According to PET-OMAD-S (machine-learned potential), Y₂CuGa (Fm-3m) has a longitudinal sound velocity v_l (polycrystalline) of 4.262 km s⁻¹, a transverse sound velocity v_t of the polycrystalline aggregate of 2.329 km s⁻¹ and a θ_D from elastic constants of 279.2 K.
At the PBEsol level, Ta₃NbPt (Cm) shows a longitudinal sound velocity v_l (polycrystalline) of 4.533 km s⁻¹, a transverse sound velocity v_t of the polycrystalline aggregate of 2.237 km s⁻¹ and a θ_D from elastic constants of 290.6 K.
At the SevenNet-l3i5 (machine-learned potential) level, La₃YO (Pm-3m) shows a longitudinal sound velocity v_l (polycrystalline) of 3.475 km s⁻¹, a transverse sound velocity v_t of the polycrystalline aggregate of 1.583 km s⁻¹ and a θ_D from elastic constants of 174.6 K.
At the PBEsol level, PtRuCuAl₃ (Pmm2) shows a longitudinal sound velocity v_l (polycrystalline) of 5.073 km s⁻¹, a transverse sound velocity v_t of the polycrystalline aggregate of 2.280 km s⁻¹ and a θ_D from elastic constants of 303.9 K.
Experiment gives Sr (Fm-3m) a longitudinal speed of sound of 2780 m/s, or 2.78 km/s (293 K) and a transverse speed of sound of 1.45 km/s. Experiment gives Sr (fcc, Fm-3m) a Debye temperature of 147 K. At the PBEsol level, hexagonal close-packed Sr shows a longitudinal sound velocity v_l (polycrystalline) of 2.763 km s⁻¹, a transverse sound velocity v_t of the polycrystalline aggregate of 1.574 km s⁻¹ and a θ_D from elastic constants of 139.2 K.
At the GFN1-xTB (tight binding) level, Ga4As2PSb (I-4) shows a longitudinal sound velocity v_l (polycrystalline) of 4.471 km s⁻¹, a transverse sound velocity v_t of the polycrystalline aggregate of 2.415 km s⁻¹ and a θ_D from elastic constants of 275.4 K.
According to SevenNet-l3i5 (machine-learned potential), TiIrCoAl (F-43m) has a longitudinal sound velocity v_l (polycrystalline) of 4.794 km s⁻¹, a transverse sound velocity v_t of the polycrystalline aggregate of 1.551 km s⁻¹ and a θ_D from elastic constants of 219.9 K.
According to MACE-MPA-0 (machine-learned potential), MgZr3C (Pm-3m) has a longitudinal sound velocity v_l (polycrystalline) of 5.944 km s⁻¹, a transverse sound velocity v_t of the polycrystalline aggregate of 3.255 km s⁻¹ and a θ_D from elastic constants of 402.4 K.
According to MACE-MPA-0 (machine-learned potential), MgGd₃O (Pm-3m) (remark: not the ground state) has a longitudinal sound velocity v_l (polycrystalline) of 4.036 km s⁻¹, a transverse sound velocity v_t of the polycrystalline aggregate of 2.215 km s⁻¹ and a θ_D from elastic constants of 256.6 K.
At the MACE-MPA-0 (machine-learned potential) level, IrRhZnGa (F-43m) shows a longitudinal sound velocity v_l (polycrystalline) of 4.877 km s⁻¹, a transverse sound velocity v_t of the polycrystalline aggregate of 2.522 km s⁻¹ and a θ_D from elastic constants of 349.5 K.
According to PET-OMAD-S (machine-learned potential), AlIn₃Ga₂As₂P₄ (C2) has a longitudinal sound velocity v_l (polycrystalline) of 4.901 km s⁻¹, a transverse sound velocity v_t of the polycrystalline aggregate of 2.656 km s⁻¹ and a θ_D from elastic constants of 307.9 K.
At the PBEsol level, GaAl₂P₂N (Imm2) shows a longitudinal sound velocity v_l (polycrystalline) of 7.414 km s⁻¹, a transverse sound velocity v_t of the polycrystalline aggregate of 4.099 km s⁻¹ and a θ_D from elastic constants of 532.0 K.
According to PBEsol, Mg₂CdSc₆Zn₃ (Cmmm) has a longitudinal sound velocity v_l (polycrystalline) of 5.134 km s⁻¹, a transverse sound velocity v_t of the polycrystalline aggregate of 2.854 km s⁻¹ and a θ_D from elastic constants of 348.7 K.
According to PBEsol, Al3GaGeSb2Te (Cm) has a longitudinal sound velocity v_l (polycrystalline) of 4.538 km s⁻¹, a transverse sound velocity v_t of the polycrystalline aggregate of 2.556 km s⁻¹ and a θ_D from elastic constants of 279.5 K.
At the HISS level, MgScCuSn (F-43m) shows a longitudinal sound velocity v_l (polycrystalline) of 4.588 km s⁻¹, a transverse sound velocity v_t of the polycrystalline aggregate of 2.413 km s⁻¹ and a θ_D from elastic constants of 299.4 K.
According to PET-OMat-S (machine-learned potential), TiTaMo₂ (F-43m) has a longitudinal sound velocity v_l (polycrystalline) of 4.711 km s⁻¹, a transverse sound velocity v_t of the polycrystalline aggregate of 1.747 km s⁻¹ and a θ_D from elastic constants of 232.4 K.